Simulation summary

## trigonal Mo$_3$Se$_4$Te$_2$ [P3m1, No. 156], P = 2 GPa
GW (G₀W₀@r2SCAN) results
calculated band gap: 1.08 eV

## monoclinic ZnTa$_2$Br$_6$ [C2/m, No. 12], in the Ta$_2$CdBr$_6$ lattice
r2SCAN+D3(BJ) results
mean distance to the nearest neighbour: 2.611 Å
mean distance from the Zn site to its 6 nearest neighbours: 2.637 Å

## cubic GaPdCr$_6$ [Pm$\bar{3}$, No. 200]
TM results
energy of formation: 0.10 eV/atom

## LiGe2 [R-3m], +1% uniaxial strain along [0001]
PET-MAD-S 1.6 (machine-learned potential) results
volume: 20.2 Å³/atom

## D022-type AlNi$_3$
r²SCAN results
elastic constant C33: 225.0 GPa
elastic constant C44: 141.5 GPa
Poisson's ratio (Hill average): 0.337
longitudinal speed of sound in a polycrystal: 6.260 km/s
transverse speed of sound in a polycrystal: 3.106 km/s
elastic Debye temperature: 466.6 K
experiment: AlNi3 (Pm-3m): Debye temperature 462 K (from elastic constants, from measured elastic constants); AlNi3 (cubic L12, Pm-3m): Poisson's ratio 0.305 (ceramic, 300 K)

## hexagonal In$_5$C$_3$N [P6$_3$mc, No. 186]
r²SCAN results
lattice constant a: 3.708 Å
lattice constant c: 25.34 Å
density: 6.872 g/cm³
mean distance to the nearest neighbour: 2.197 Å
shortest distance from In to its first shell of neighbours: 2.137 Å
longest distance from In to its first shell of neighbours: 2.473 Å

## cubic NiCo [Pm$\bar{3}$m, No. 221]
GGA-PBEsol results
net moment: 1.14 μB/atom
experiment: Co0.5Ni0.5 (alloy, Fm-3m): saturation moment per atom 1.14 μB

## trigonal Zn$_4$CdMgSe$_6$ [P3m1, No. 156], uniaxial strain ε = -0.75% along [1$\bar{1}$00]
GGA-PBEsol results
mean electron mass: 0.10 m_e

## monoclinic CdTe$_2$O$_5$ [C2/c, No. 15]
GGA-PBEsol results
mean distance from the Cd site to its 6 nearest neighbours: 2.292 Å

## ZnAl4P4S [R3m]
GGA-PBEsol results
remark: without LO-TO splitting
top optical phonon: 472 cm-1

## tetragonal MoHf$_4$N$_4$ [I4/m, No. 87]
GGA-PBEsol results
elastic constant C33: 583.0 GPa
elastic constant C44: 131.2 GPa
Poisson's ratio (Hill average): 0.250
longitudinal speed of sound in a polycrystal: 5.967 km/s
transverse speed of sound in a polycrystal: 3.445 km/s
elastic Debye temperature: 496.1 K

## rhombohedral InZr$_2$N [R3m, No. 160]
PET-OMAD-S (machine-learned potential) results
volume: 17.1 Å³/atom

## rhombohedral TiAl$_2$MnO$_6$ [R3, No. 146], +1% equibiaxial strain in (0001)
GGA-PBEsol results
remark: not the ground state
net moment: 0.50 μB/atom

## CuRuFeAl [F-43m]
LDA results
density of states within about 0.2 eV of the Fermi level: 0.878 states/eV per atom
mean Fermi velocity: 2.804 10⁵ m/s
spin polarisation near the Fermi level: -36.93 %
largest spin moment on one atom: 2.077 μB

## orthorhombic InAu$_2$Mn [Pmmm, No. 47]
TM results
density of states within about 0.4 eV of the Fermi level: 0.477 states/eV per atom
largest spin moment on one atom: 3.856 μB

## monoclinic ordered Hf$_{0.5}$Zr$_{1.5}$NiGeSi [Cm, No. 8], -3% equibiaxial strain in (010)
LDA results
remark: doubtful: the average over energy may be far from the value at the Fermi level itself, and can even change the other way
density of states within about 0.2 eV of the Fermi level: 0.511 states/eV per atom